Calculated properties

compound & symmetry & theory & volume [Å³ per atom] & observed \\
\hline
monoclinic ZrSeS2 & Pm & rev-vdW-DF2 & 22 & - \\
monoclinic HfTiS4 & P2/m & PBE+D3(BJ) & 20 & - \\
monoclinic PtCu5 & C2/m & r2SCAN & 12 & - \\
tetragonal AlPS4 (aluminum thiophosphate) & I-4 & PBEsol & 22 & AlPS4 (P222): volume 23.99 Å³/atom (diffraction) \\